Calculated properties

When GaKBr<sub>6</sub> (space group P1) (-3% uniaxial strain parallel to [001]) is calculated with r2SCANh, the calculated band-gap energy is 3.16 eV.
We ran PBEsol on Sr2SnO4 (space group P21/c) (-0.8% uniaxial strain along [010]) (remark: doubtful) and found that its hole conductivity effective mass (directional harmonic mean) is 2.851 m0.
We ran mTASK on Al5GaInAs7 (space group No. 160) (lattice fixed to that of InGaAl5P7) and found that its calculated E<sub>g</sub> (direct) is 2.117 eV.
Experiment gives Pt8Ti (I4/mmm) a volume of 14.96 Å³/atom (diffraction). When Pt<sub>8</sub>Ti (space group I4/mmm) is calculated with r2SCAN-L, the cell volume per atom is 15.5 A^3/atom.
We ran PBEsol on CoNi3Pd4 (space group R3m) and found that its cell volume per atom is 12.7 A^3/atom.
We ran RS-DDH on C<sub>6</sub>H<sub>6</sub>BFO<sub>2</sub> (space group P2<sub>1</sub>/c) and found that its calculated band-gap energy is 6.56 eV.
When indium monosulfide (space group Pnnm) (under +2.25% shear between [010] and [100]) is calculated with r2SCANh, the photon energy at which the absorption coefficient reaches 10 μm⁻¹ is 2.810 eV, the reflectance at 589 nm is 24.89 %, the refractive index at a wavelength of 589 nm is 2.991, the 589 nm extinction coefficient is 0.000, the refractive index at a wavelength of 193 nm is 2.009 and the 193 nm extinction coefficient is 2.034.
When RuTeSe (space group P2/m) is calculated with PET-OMat-S (machine-learned potential), the G<sub>Hill</sub> is 67.46 GPa, the modulus of elasticity (Hill average) is 169.2 GPa, the Voigt-Reuss-Hill Poisson ratio ν<sub>VRH</sub> is 0.254, the longitudinal wave velocity of the polycrystalline aggregate is 5.052 km s⁻¹, the v<sub>t</sub> (polycrystal) is 2.900 km s⁻¹ and the Debye temperature (elastic) is 346.4 K.